Calculated properties

## NaCl-type RbI
r2SCAN+D3 results
effective isotropic shear modulus μ: 5.84 GPa
isotropic modulus of elasticity E: 15.1 GPa
isotropic Poisson ratio ν: 0.292
elastic constant C11: 31.5 GPa
elastic constant C12: 2.4 GPa
elastic constant C13: 2.4 GPa
experiment: shear modulus 5.03 GPa (NaCl structure, polycrystal, 298 K, Voigt-Reuss-Hill average of single-crystal constants, from single-crystal elastic constants), Young's modulus 13.04 GPa (NaCl structure, polycrystal, 298 K, Voigt-Reuss-Hill average of single-crystal constants, from single-crystal elastic constants), Poisson's ratio 0.309 (298.15 K), C11 25.6 GPa (single crystal, 298 K, adiabatic), C12 3.7 GPa (NaCl structure, single crystal, 298 K, adiabatic, ultrasonic)

## Na2SO4-V
HSEsol results
unit cell dimension a: 5.835 Å
b: 9.733 Å
lattice constant c: 12.211 Å
experiment: a = 5.86 Å (oF56, on the paper's own axes)